crystal	symmetry	system	method	remark	atomic volume [Å^3/atom]	experiment
Ca5Pb4Al	P4/mmm	-	PBEsol	-	28.0	-
Ga5Al3Se7S	P3m1	-	MACE-MPA-0+D3(BJ) (machine-learned potential)	-	24.5	-
Mg2MnBr6	R-3	-	rev-vdW-DF2	-	26.5	-
Hg3RbNa2BiAs	P3m1	-	WC	-	28.3	-
Sc3GaAl2N6	Cm	under uniaxial strain of -0.8% in the [001] direction	SCAN	-	12.1	-
CoPtSi2	Pmc21	-	HISS	-	12.8	-
Ir7Hg	Fm-3m	(111) in-plane biaxial strain of -1%	r2SCAN	-	14.7	-
K2NaGeOF5	I4mm	(110) in-plane biaxial strain of +2.25%	r2SCAN	-	14.2	-
Pd3Te8	R-3	at 2 GPa	PBEsol	-	23.8	-
Mg3Y3PtCu2	P-62m	at 4 GPa	SevenNet-l3i5 (machine-learned potential)	doubtful: it relaxed to a cell whose proportions differ from the given one's by over 8%	20.4	-
LaY2B6	R-3m	(0001) in-plane biaxial strain of +1%	mBEEF	-	12.8	-
Sc5HfN6	C2/m	under uniaxial strain of -1% in the [100] direction	PBEsol	-	11.1	-
akimotoite (magnesium metasilicate)	-	under uniaxial strain of -4.5% in the [1-100] direction	rigid-ion Morse (force field)	-	9.1	unstrained MgSiO3 (R-3): volume 8.75 Å³/atom (diffraction)
Na2CdBr4	Cmmm	under uniaxial strain of -1.5% in the [001] direction	rSCAN	-	28.9	-
Hf2Au4Cd3	P-3m1	-	r2SCAN	-	19.1	-
C4F6	R-3m	at 1.5 GPa	MACE-MPA-0+D3(BJ) (machine-learned potential)	-	12.6	-
defect chalcopyrite cadmium aluminum selenide	-	(001) in-plane biaxial strain of +0.8%	PBEsol	-	25.5	unstrained CdAl2Se4 (I-4): volume 25.20 Å³/atom (diffraction)
Y2BiO2	I4/mmm	-	HSE06	-	20.1	-
BaSrBi4O12	C2/m	+0.8% biaxial strain in the (001) plane	PBEsol	-	16.8	-
Mg4PdCu3	P4/mmm	-	LDA	-	14.5	-
mercuric oxide	P3221	-	r²SCAN+D3(BJ)	doubtful: two programs disagree under rev-vdW-DF2	16.2	HgO (Imm2): volume 16.13 Å³/atom (diffraction)
Li2NiPbO4	P2/m	-	PBEsol	-	10.3	-
MgCd5S4Te2	P3m1	-	BEEF-vdW	-	29.5	-
Ta2MoPd9	P4/mmm	(001) in-plane biaxial strain of +3.6%	EAM (force field)	-	15.6	-
RhCu7	P-6m2	-	GFN1-xTB (tight binding)	-	15.1	-
Fe7Sn	I4/mmm	-	PBEsol	-	12.0	-
chalcopyrite zinc tin arsenide	-	(001) in-plane biaxial strain of -0.75%	r2SCAN	-	25.1	unstrained ZnSnAs2 (I-42d): volume 25.04 Å³/atom (diffraction)
Zr4V4SiGe3	Pm	-	HISS	-	16.4	-
NiAs-type barium oxide	-	at 8 GPa	r2SCAN	-	18.8	-
Cs2Ca2H2Cl3F	Cmme	-	HSE06	-	26.1	-
ZnCdSi2As4	I-4	-	PBEsol	-	22.6	-
TaCo2Al	Fm-3m	-	EAM (force field)	-	13.7	-